Calculated properties

cubic Ni4YMg in F-43m, -1% strain applied along the [110] axis / PBEsol / computed Eg 0.00 eV
AuSi4Sb2 in C2/m, -1% biaxial strain in the (001) plane / r2SCAN / atomic volume 21.4 A^3/atom
orthorhombic CrTlO2Cl2 in Pmm2, without spin polarization / r2SCAN+rVV10 (remark: doubtful) / total energy with respect to the ferromagnetically initialized calculation 1521 meV per Cr atom
Hg2Zn5S5Se2 in R3m, +1.6% biaxial strain in the (0001) plane / Stillinger-Weber (force field) / atomic volume 22.5 A^3/atom
TaSiGe in P3112, -2.4% uniaxial strain along [0001] / r2SCAN / atomic volume 15.0 A^3/atom
hexagonal Ti2ScB6 in P6/mmm, lattice parameters set to ScV2B6 values / r2SCAN / bulk modulus K 302 GPa
rhombohedral Fe3MnSi4 in R3, +1.6% (0001) biaxial strain / v2-sregTM / magnetic moment 0.12 μ_B/atom
monoclinic BiAlO3 in C2/m, (001)-plane biaxial strain: +2%, cell clamped out of plane / HSE06+BSE / power reflection coefficient at 589 nm 16.73 % / 589 nm refractive index 2.384
tetragonal Pd8Mn in I4/mmm, in the ferromagnetic phase / HSE12s / computed Eg 0.00 eV
α-SnSe in Pnma, +1.12% shear strain between [010] and [001] / r2SCANh / computed lowest direct bandgap 1.553 eV; vs experimental value: unstrained SnSe (orthorhombic layered Pmcn, Pnma): smallest direct gap = 1.05 eV (300 K, polarised white-light reflection/transmission)
monoclinic Al2Ga2N3P in Cm / MS2 (remark: doubtful: it includes the strain energy of another functional's geometry) / formation energy -0.70 eV/atom
Ag12Sn3Sb in Fmm2 / PBEsol / atomic volume 18.3 A^3/atom
rhombohedral VSiC2 in R3m / vdW-DF-cx / atomic volume 11.0 A^3/atom
rhombohedral CrTa2TiN4 in R3m / PET-OMat-S (machine-learned potential) / formation energy -1.02 eV/atom
rhombohedral BiCs6SbS6 in R3m / HSE06 (remark: doubtful: it includes the strain energy of another functional's geometry) / formation energy -0.97 eV/atom
NiAu4 in I4/mmm / MS0 (remark: doubtful: it includes the strain energy of another functional's geometry) / formation energy 0.05 eV/atom